Calculations on Ru2Co2Ni3 (Cmmm) (on the lattice of Fe2Co2Ni3) with r2SCAN yield an average nearest-neighbour interatomic distance of 2.354 angstrom and a ⟨d⟩ from the Ru site to its 12 NNs of 2.532 angstrom.
With PBEsol, we obtain for monoclinic MnNi10 intermetallic (C2/m, #12) a mean atomic volume of 11 Å3/atom.
Experimentally, KTaO3 (Pm-3m) has a volume of 12.69 Å³/atom (298 K, diffraction). Calculations on KTaO3 (Pm-3m) with MACE-MPA-0 (machine-learned potential) yield a mean atomic volume of 13 Å3/atom.
Calculations on orthorhombic Au2ZnSiSe4 (Pmn21, #31) with PBEsol yield an electron effective mass of 0.24 mₑ.
With PBEsol, we obtain for monoclinic Ni3Co2 intermetallic (C2/c, #15) a formation enthalpy of 0.0 eV atom⁻¹.
Calculations on orthorhombic tantalum vanadium oxide (TaVO4) (Pmc21, #26) with PBEsol yield a formation enthalpy of -2.6 eV atom⁻¹.
With r2SCAN, we obtain for trigonal barium zirconium vanadium oxide (BaZrV2O8) (P-3m1, #164) a formation enthalpy of -3.1 eV atom⁻¹.
With r²SCAN+D3(BJ), we obtain for trigonal Ga5Al3Se5S3 (P3m1, #156) a formation enthalpy of -0.8 eV atom⁻¹.